{"formula": "Ga2 Hf1 Mg1 N4", "sg": "I-42m", "xc": "GW (G₀W₀@HSE06)", "calculated electronic band gap [eV]": 3.96}
{"formula": "Cu(CO3)(OH)", "sg": "P63/m", "xc": "HSE06", "calculated electronic band gap [eV]": 1.58}
{"formula": "Gd3 O6 Y1", "sg": "Ia-3", "xc": "HSE06", "calculated electronic band gap [eV]": 5.28}
{"formula": "Zn3WN4", "sg": "Pmn21", "xc": "HSE06", "calculated electronic band gap [eV]": 3.85, "measured": "band gap 4.0 eV (powder, diffuse reflectance)"}
{"formula": "Ga1 In3 O6", "sg": "R-3", "xc": "DD-RSH-CAM with spin-orbit coupling", "calculated electronic band gap [eV]": 4.14}
{"formula": "Ba8SrB6N12", "sg": "Pm-3m", "xc": "HSE06", "calculated electronic band gap [eV]": 3.21}
{"formula": "Co3 Sc1 Ti2", "sg": "P4/mmm", "case": "spin polarisation off", "xc": "r2SCAN", "calculated electronic band gap [eV]": 0.00}
{"formula": "Sc2O3", "sg": "R-3c", "xc": "SCAN", "calculated electronic band gap [eV]": 4.76, "measured": "Sc2O3 (Ia-3): band gap 5.7 eV"}
{"formula": "Cu1 La3 Se7 Sn1", "sg": "P63", "xc": "HSE06", "calculated electronic band gap [eV]": 2.26}
{"formula": "Ge1 Mg3 Rh3", "sg": "R-3m", "xc": "r2SCAN", "calculated electronic band gap [eV]": 0.00}
{"formula": "KSrCl3", "sg": "R-3", "xc": "HSE06", "calculated electronic band gap [eV]": 6.73}
{"formula": "ZrB", "sg": "R-3m", "xc": "r2SCAN", "calculated electronic band gap [eV]": 0.00, "measured": "ZrB (cubic, Fm-3m): band gap 0 eV (a metal, no gap)"}